First-principles data

r²SCAN gives ZnO (Pmmn) a V/N of 11.1 Å^3/atom. As measured, ZnO (P63mc) has a volume of 11.90 Å³/atom (298 K, diffraction). r²SCAN predicts that Na2IrN (P-3m1) has a V/N of 17.6 Å^3/atom.